When SiGe<sub>9</sub> (space group #8) is calculated with GFN1-xTB (tight binding), the V/N is 24.1 A^3/atom.
When rhodium iridium oxide (RhIrO<sub>4</sub>) (space group #65) is calculated with DFT-PBE, the V/N is 10.8 A^3/atom.
We ran DFT-PBE on aluminum gallium nitride (AlGaN<sub>2</sub>) (space group #156) and found that its V/N is 11.2 A^3/atom.
We ran DFT-r2SCAN on zinc indium gallium telluride (ZnInGaTe<sub>4</sub>) (space group #82) and found that its V/N is 32.4 A^3/atom.
In experiments on LaCuO2 (R-3m), the volume is 18.10 Å³/atom (diffraction). We ran DFT-PBEsol on 3R-LaCuO<sub>2</sub> and found that its V/N is 17.8 A^3/atom.
We ran SevenNet-l3i5+D3(BJ) (machine-learned potential) on GeSiO<sub>4</sub> (space group #4) and found that its V/N is 15.2 A^3/atom.
When CSi2 (space group C2/m) is calculated with PET-OMAD-S (machine-learned potential), the V/N is 13.1 A^3/atom.
We ran DFT-r2SCAN on SnSi<sub>2</sub>Ge<sub>3</sub> (space group #156) and found that its V/N is 23.6 A^3/atom.
When Li<sub>2</sub>Ag<sub>2</sub>SO (space group #71) is calculated with SevenNet-0 (machine-learned potential), the V/N is 18.0 A^3/atom.
When Se3S5 (space group Cm) is calculated with rev-vdW-DF2, the V/N is 22.1 A^3/atom.
When HfWC2 (space group P-6m2) is calculated with DFT-r2SCAN, the V/N is 11.5 A^3/atom.
In experiments on Ni (Fm-3m), the volume is 10.94 Å³/atom (293 K, diffraction). When face-centered cubic nickel is calculated with DFT-PBEsol, the V/N is 10.4 A^3/atom.
In the lab, Al2Cu (I4/mcm) shows a volume of 14.96 Å³/atom (diffraction). When Al2Cu (space group P-3m1) is calculated with PET-MAD-S 1.6 (machine-learned potential), the V/N is 14.2 A^3/atom.
We ran PBE+D3 on SnSi<sub>2</sub>S<sub>5</sub>O (space group #1) and found that its V/N is 22.3 A^3/atom.
In the lab, AlCu (C2/m) shows a volume of 14.03 Å³/atom (diffraction). When the Al-Cu compound AlCu (space group #166) is calculated with PET-MAD-S 1.6 (machine-learned potential), the V/N is 13.4 A^3/atom.
We ran PET-MAD-S 1.6 (machine-learned potential) on indium gallium aluminum sulfide (In<sub>2</sub>GaAlS<sub>6</sub>) (space group #8) and found that its V/N is 22.3 A^3/atom.
When Ga2Al3As2SbP2 (space group Cm) is calculated with PET-OMAD-S (machine-learned potential), the V/N is 22.8 A^3/atom.
As measured, Au2O3 (Fdd2) has a volume of 12.95 Å³/atom (diffraction). When auric oxide (space group #43) is calculated with MACE-MPA-0 (machine-learned potential), the V/N is 14.1 A^3/atom.
When La4AgHgCu2Sb8 (space group I-42m) is calculated with DFT-PBE, the V/N is 26.4 A^3/atom.
When LaLuTaNbO<sub>8</sub> (space group #3) is calculated with MACE-MPA-0 (machine-learned potential), the V/N is 13.2 A^3/atom.
When MnCoSb4 (space group P2/m) is calculated with MACE-MPA-0 (machine-learned potential), the V/N is 21.2 A^3/atom.
We ran Tersoff (force field) on Si7Ge (space group P-43m) and found that its V/N is 20.3 A^3/atom.
When titanium niobium oxide (TiNbO<sub>4</sub>) (space group #119) is calculated with MACE-MPA-0 (machine-learned potential), the V/N is 12.5 A^3/atom.
Experimentally, Li2CO3 (C2/c) has a volume of 9.74 Å³/atom (diffraction). When lithium carbonate (space group #12) is calculated with PBE+D4, the V/N is 9.1 A^3/atom.